Computed values

When HfCl2Br2 (#13) is calculated with r²SCAN+D3(BJ), the calculated widest gap near the Fermi level is 3.740 eV and the calculated gap between filled and empty levels is 3.740 eV. We ran v2-sregTM on BaWO4 (#11) and found that its calculated widest gap near the Fermi level is 2.620 eV and its calculated gap between filled and empty levels is 2.620 eV. When Mg substituting for Cd (Mg_{Cd}) in cinnabar CdTe (#152) (1 in 12) is calculated with TASK, the calculated widest gap near the Fermi level is 1.449 eV and the calculated gap between filled and empty levels is 1.449 eV. Experiment gives CdTe (F-43m) a band gap of 1.4 eV (p-type electrode). When As substituting for S (As_{S}) (next to 4 Zn) in MgZn2S3 (#119) (6.67% As) is calculated with HSE06, the calculated widest gap near the Fermi level is 2.033 eV, the calculated gap between filled and empty levels is 0.832 eV, the net spin moment of the cell is 1 μB and the largest spin moment on one atom is 0.307 μB. We ran r²SCAN+rVV10 on Sb substituting for Se (Sb_{Se}) in MgCd6SeTe6 (#160) (1 in 4) and found that its calculated widest gap near the Fermi level is 0.803 eV and its calculated gap between filled and empty levels is 0.137 eV. When Ag substituting for Cu (Ag_{Cu}) in Cu2InAlTe4 (#121) (25% Ag) is calculated with r2SCAN, the calculated widest gap near the Fermi level is 0.558 eV and the calculated gap between filled and empty levels is 0.558 eV. We ran DD-r²SCANH on LiH2SeI (#51) and found that its calculated widest gap near the Fermi level is 5.287 eV and its calculated gap between filled and empty levels is 5.287 eV. When Zr3S4Se2 (#164) is calculated with HSE06+D3(BJ), the calculated widest gap near the Fermi level is 1.106 eV and the calculated gap between filled and empty levels is 1.106 eV. When a neutral Al-on-Ta antisite (site 2 of 2) in LaAlTa2O8 (Cm) (24-atom cell) is calculated with HSE06, the calculated widest gap near the Fermi level is 3.345 eV and the calculated gap between filled and empty levels is 1.355 eV. When As substituting for In (As_{In}) in chalcopyrite CuInTe2 (1 in 8) is calculated with HSE06 (remark: doubtful: the step to a band edge, which was taken from another method's bands, may not hold here), the calculated widest gap near the Fermi level is 1.071 eV and the calculated gap between filled and empty levels is 1.071 eV. In experiments on undoped CuInTe2 (I-42d), the band gap is 1.06 eV. We ran PBEsol on Sr2LaTaO6 (#14) and found that its calculated widest gap near the Fermi level is 3.791 eV and its calculated gap between filled and empty levels is 3.791 eV. We ran PBEsol0 on HfSe3 (#11) and found that its calculated widest gap near the Fermi level is 1.530 eV and its calculated gap between filled and empty levels is 1.530 eV. In the lab, it shows an optical gap of 1.02 eV (ZrSe3 type, diffuse reflectance spectroscopy). We ran r2SCAN on a neutral Sc interstitial in YScO3 (R-3) (40-atom cell) and found that its calculated widest gap near the Fermi level is 4.245 eV and its calculated gap between filled and empty levels is 0.000 eV. In the lab, YScO3 (amorphous) shows a band gap of 6.0 eV (film). We ran GW (G₀W₀@r²SCAN) on Se substituting for N (Se_{N}) in CN (#58) (1 in 32) and found that its calculated widest gap near the Fermi level is 2.496 eV and its calculated gap between filled and empty levels is 2.496 eV. We ran HSE06 on Sn substituting for In (Sn_{In}) (site 2 of 2) in CdIn2Se4 (#42) (1 in 8) and found that its calculated widest gap near the Fermi level is 1.215 eV and its calculated gap between filled and empty levels is 0.000 eV. Measurements on undoped CdIn2Se4 (α) find a band gap of 1.51 eV (300 K, indirect, unpolarized, absorption). When perovskite KTaO3 is calculated with r2SCAN, the calculated widest gap near the Fermi level is 2.604 eV and the calculated gap between filled and empty levels is 2.604 eV. In experiments on KTaO3 (Pm-3m), the band gap is 3.5 eV (n-type).